Computed values

B32 AlLi, P = 2.5 GPa by r2SCAN -> volume 15 Å³/atom
NiCoSi4 (C2/m, #12), -1.6% isotropic strain within the (001) plane by SevenNet-l3i5 (machine-learned potential) -> volume 13 Å³/atom
Ti3SrBa2O9 (Cmmm, #65), P = 20 GPa by rigid-ion Morse (force field) -> volume 11 Å³/atom
δ-TaN by PW91 -> volume 11 Å³/atom; vs measured: TaN (P6/mmm): volume 11.28 Å³/atom (diffraction)